Computed values

According to PET-OMat-S+D3(BJ) (machine-learned potential), trigonal CaMg₂As₂ (#164) (ε_biax = +0.8% in the (0001) plane) (remark: without LO-TO splitting) has a highest-frequency Γ mode without LO–TO splitting of 278 cm^-1.
According to TPSS, Ni4SiGe3 (Pm) (-1% biaxial strain in the (001) plane) has a theoretical energy band gap of 0.00 eV.
At the PBE+D3(BJ) level, trigonal SnPtS₄ (#156) (ε_biax = -0.8% in the (0001) plane) shows a lattice constant a of 3.581 Å, a length of lattice vector c of 11.02 Å, a ρ of 5.997 g/cm3, an average distance from each atom to its closest neighbor of 2.477 Å, a distance from sulfur to the closest atom in its first coordination shell of 2.394 Å and a longest S bond length in the first coordination shell of 2.560 Å.
According to MEAM (force field), rock-salt titanium nitride (#225) (uniaxially strained by +1.5% along [110], zero transverse strain) (remark: without LO-TO splitting) has a highest-frequency Γ mode without LO–TO splitting of 484 cm^-1.
According to WC, cubic Cs₂HfCl₆ (cesium hafnium chloride) (#225) (cell parameters taken from Cs₂GeCl₆) has a theoretical energy band gap of 4.17 eV. Experimentally, unstrained Cs2HfCl6 (Fm-3m) has an optical gap of 5.6 eV (powder, photoluminescence excitation maximum of the intrinsic 375 nm emission).
At the GGA-PBE level, TlBiGe2N4 (I-4) (remark: doubtful) shows a density of states N(E) averaged over approximately EF ± 0.2 eV of 0.220 states/eV per atom.
According to PET-OMat-S (machine-learned potential), matlockite-type BaFCl (#129) (ε_biax = +1.6% in the (001) plane) has an energy relative to the unstrained structure of 2.034 meV atom⁻¹ and an average of the two in-plane principal stresses (tension taken as positive) of 0.804 GPa.
At the DFT-LDA level, orthorhombic Hf₃SnO₈ (#38) shows a theoretical min. direct gap of 3.170 eV.
At the PET-OMat-S (machine-learned potential) level, tetragonal La₃Sc₃Tl₂C₂ (#115) shows a volume per atom of 23.8 Å3/atom.
According to DFT-LDA, Sn3Sb (Pmmm) has a density of states N(E) averaged over approximately EF ± 0.2 eV of 0.530 states/eV per atom.
According to DFT-LDA, cubic MgLiSn (#216) has a density of states N(E) averaged over approximately EF ± 0.2 eV of 0.419 states/eV per atom and an average electron speed at the Fermi level of 8.541 10⁵ m/s.
At the PET-MAD-S 1.6 (machine-learned potential) level, orthorhombic ScGaO₃ (#62) (ε_[001] = +1.5%, uniaxial) shows an energy relative to the unstrained structure of 1.727 meV atom⁻¹ and a uniaxial stress σ (positive in tension) of 3.718 GPa.
According to GGA-PBEsol, tetragonal Pd₂LiBi (#123) (P4/mmm ordered phase, 33% dissimilar pairs) has a theoretical energy band gap of 0.00 eV.
According to GGA-PBE, monoclinic Na₄AuCuP₂ (#12) (ε_biax = +1.5% in the (100) plane) has a longest P bond length in the first coordination shell of 2.411 Å and a (100) out-of-plane strain of -0.961 %.
According to GGA-PBE, InGaO3 (R-3) (-2.4% uniaxial strain along [1-100]) (remark: doubtful) has an avg. transverse strain εT of 0.856 %.
At the MACE-MPA-0 (machine-learned potential) level, orthorhombic WVO₄ (#65) (remark: doubtful: it relaxed to a cell whose proportions differ from the given one's by over 8%) shows a volume per atom of 11.5 Å3/atom.
According to optB88-vdW, HfSe2 (P63/mmc) has a ΔHf of -1.24 eV per atom.
At the r²SCAN level, trigonal Pb₅C₄Ge (#156) (under an applied pressure of 2 GPa) shows a lattice constant a of 3.821 Å, a length of lattice vector c of 16.24 Å, a ρ of 9.353 g/cm3, an average distance from each atom to its closest neighbor of 2.329 Å, a distance from carbon to the closest atom in its first coordination shell of 2.260 Å and a longest C bond length in the first coordination shell of 2.331 Å.
According to GW (G0W0 from PBE), monoclinic HfSSe (#12) has a theoretical energy band gap of 1.29 eV.
At the r²SCAN level, NiSb3 (Im-3) shows a density of states N(E) averaged over approximately EF ± 0.4 eV of 0.504 states/eV per atom.
According to MACE-MPA-0 (machine-learned potential), monoclinic HfZr₂Ti₃N₆ (#8) has a volume per atom of 10.9 Å3/atom.
At the MACE-MPA-0+D3(BJ) (machine-learned potential) level, K2HgTiTe4 (I-42m) (-4.5% biaxial strain in the (001) plane) shows an energy relative to the unstrained structure of 14.44 meV atom⁻¹ and an average of the two in-plane principal stresses (tension taken as positive) of -1.624 GPa.
According to GGA-PBEsol, trigonal Fe₃Co₂Mn (#164) (+1.5% biaxial strain in (0001), no Poisson relaxation) has a density of states N(E) averaged over approximately EF ± 0.2 eV of 0.965 states/eV per atom, an electron spin polarization in an energy window around EF of 32.10 %, a largest local magnetic moment (spin contribution) of 2.579 Bohr magnetons, an energy relative to the unstrained structure of 7.311 meV atom⁻¹ and an average of the two in-plane principal stresses (tension taken as positive) of 6.981 GPa.
At the PET-OMat-S (machine-learned potential) level, monoclinic HfTiV₂O₈ (#6) shows a G_VRH of 23.36 GPa and a Young's modulus (Voigt–Reuss–Hill average) of 62.53 GPa.
According to PET-MAD-S 1.6+D3(BJ) (machine-learned potential), cubic Cs₂AgAlF₆ (#225) has a volume per atom of 16.2 Å3/atom.
At the HSE06@PBE level, chalcopyrite zinc germanium phosphide (#122) (ε_[001] = +1%, uniaxial) shows a theoretical energy band gap of 1.88 eV. In the lab, unstrained ZnGeP2 (chalcopyrite, I-42d) shows a band gap of 2.2 eV (298 K).
At the RPBE level, tetragonal CaPd₂As₂ (#139) shows a volume per atom of 20.1 Å3/atom.
At the revPBE+SOC level, hcp La (P63/mmc) (+2% biaxial strain in the (0001) plane) (remark: doubtful) shows a density of states N(E) averaged over approximately EF ± 0.2 eV of 1.732 states/eV per atom.
According to EAM (force field), orthorhombic W₄Ag₃ (#42) (ε_[001] = -3%, uniaxial) has a volume per atom of 16.6 Å3/atom.
According to GGA-PBE, Ruddlesden-Popper Ba₂ZrO₄ has a volume per atom of 17.4 Å3/atom. In experiments on Ba2ZrO4 (I4/mmm), the volume is 17.16 Å³/atom (diffraction).
At the HSE06@PBE level, Ga2AlN3 (P3m1) (-1.2% biaxial strain in the (10-10) plane) shows a theoretical energy band gap of 3.54 eV. Measurements on Ga2AlN3 (alloy, P63mc) find a band gap of 4.09 eV (film, photoluminescence peak).
According to PET-OMat-S (machine-learned potential), CoAl2O4 (Fd-3m) (+1.2% biaxial strain in the (001) plane) has a volume per atom of 9.9 Å3/atom.